Calculated properties

Hg7Al2Cl8 (space group P-1) / r2SCAN+D4 / volume: 28 Å3/atom
MgZrF6 (space group Fm-3m) / PBE0 / net spin moment: 0.0 μ_B/atom
NiTeSe (space group P-3m1) / derived from a Pourbaix diagram (r2SCAN, with tabulated energies of ions and oxides) / highest energy above the Pourbaix hull per Ni atom at pH 0 for potentials from −0.2 to 0.2 V: 0.56 eV
HoAuGe (space group P63mc) / PBE / formation energy from the elements: -0.8 eV atom⁻¹
LaZnSb2 (space group P4/nmm) / r2SCAN / net spin moment: 0.0 μ_B/atom
LuCo2B6 (space group Immm), compare: mixture / RPBE / volume V from the Hammer–Hansen–Nørskov functional (RPBE): 8.88 Å3/atom / formation energy computed using the RPBE functional: -0.427 eV atom⁻¹
LuBrF2 (space group Cmcm) / HSE06+D3 / calculated bandgap: 6.0 eV
PdHgPb (space group I4/mmm) / r2SCAN / net spin moment: 0.0 μ_B/atom
Li4Au3 (space group I-43d) / PBE / formation energy from the elements: -0.4 eV atom⁻¹
NaAgF3 (space group Pnma), bands: r2scan / constrained RPA (on r2SCAN's bands without spin) / U_cRPA (frontier d bands): 2.6 eV / correlation strength U/W of the frontier d bands from constrained RPA: 2.17 / ion-to-ion electron-transfer cost over the orbitals' spread due to hopping: 2.09
CuCdI3 (space group P-3m1) / HSE06 / calculated lowest direct bandgap: 1.58 eV
LaRuSi (space group P4/nmm) / PBE / ρ: 6.85 g/cc / energy relative to competing phases: -42 meV/atom / cohesive energy Ec: 5.97 eV atom⁻¹ / DOS(EF): 0.76 per eV per atom
Ni2Fe3F10 (space group C2/m) / r2SCAN+U / highest magnetic moment on any atom: 3.47 Bohr magnetons / saturation magnetic polarisation Js: 0.00 T / energy gain of the FM state over the most stable alternative spin configuration: -20 meV per magnetic atom
Cu2HgHfTe4 (space group P-42m) / r2SCAN+D3 / volume: 29 Å3/atom
RbCuFeF6 (space group P1) / r2SCAN / volume: 15 Å3/atom
W4Co4B3 (space group Pm) / PBE / net spin moment: 0.0 μ_B/atom
delafossite silver cobalt oxide (space group R-3m) / r2SCAN+rVV10 / rigidity modulus: 57 GPa / elastic modulus (E): 156 GPa
Cs2SrV4O12 (space group P4/mmm) / r2SCAN / volume: 19 Å3/atom [lab value: volume 18.41 Å³/atom (diffraction)]
NbTeBr3 (space group P2/c) / r2SCAN+rVV10 / energy of decomposition with release of solid Br: 0.83 eV per Br atom / first-stage gravimetric bromine release capacity: 11.6 %
LuAlO3 (LuAP) (space group R-3), compare: mixture / LDA against the same mixture / energy above the competing phase assemblage in the local-density approximation: 30 meV/atom
LiSiBO4 (space group I-4) / r2SCAN+rVV10 / rigidity modulus: 76.7 GPa / elastic modulus (E): 185 GPa
antiperovskite Co3PdN / PBE / highest magnetic moment on any atom: 1.53 Bohr magnetons / saturation magnetic polarisation Js: 1.10 T / spin polarization ratio at the Fermi energy (absolute value): 73 % / energy gain of the FM state over the most stable alternative spin configuration: 85 meV per magnetic atom [lab value: Co3PdN (Pm-3m): ordered moment 1.2 μB (film, for Co, magnetometry)]
Sr8Mn2FeN8 (space group C2/m) / r2SCAN / volume: 19 Å3/atom
CoFe3O6 (space group C2) / r2SCAN+U / formation energy from the elements: -1.5 eV atom⁻¹
Co4C (space group Pm-3m) / r2SCAN / highest magnetic moment on any atom: 2.22 Bohr magnetons / saturation magnetic polarisation Js: 1.56 T / energy gain of the FM state over the most stable alternative spin configuration: 27.7 meV per magnetic atom
Co3Ni2Be5 (space group P4/mmm) / r2SCAN / net spin moment: 0.0 μ_B/atom
CaGdAu2 (space group Fm-3m) / r2SCAN / volume: 23 Å3/atom
K4LiAlS4 (space group I222) / PBE / net spin moment: 0.0 μ_B/atom
LiMn2Ti3O8 (space group C2/m) / r2SCAN / volume: 11 Å3/atom
Y2CoGe4 (space group Amm2) / r2SCAN / net spin moment: 0.0 μ_B/atom
RbTaOF4 (space group C2) / r2SCAN+rVV10 / ρ: 5.53 g/cc / cohesive energy Ec: 5.65 eV atom⁻¹
YZrO2N (space group Pnma) / r2SCAN / net spin moment: 0.0 μ_B/atom